Simulation summary

MoReS2Se2 [P-6m2] by rev-vdW-DF2 => volume 19 Å³/atom
orthorhombic BeSnCTe [I2<sub>1</sub>2<sub>1</sub>2<sub>1</sub>], at 3 GPa by DFT-PBEsol => volume 18 Å³/atom
alpha-Ga<sub>2</sub>O<sub>3</sub>, ε_[1-100] = -0.75%, uniaxial by DFT (LDA) => volume 10 Å³/atom [expt.: unstrained Ga2O3 (C2/m): volume = 10.44 Å³/atom (273 K, diffraction)]
η-AuSn<sub>4</sub> [Ccce], biaxial ε<sub>∥</sub> = -3.6%, (100) plane by PET-MAD-S 1.6 (machine-learned potential) => volume 25 Å³/atom [expt.: unstrained AuSn4 (Aea2): volume = 24.84 Å³/atom (diffraction)]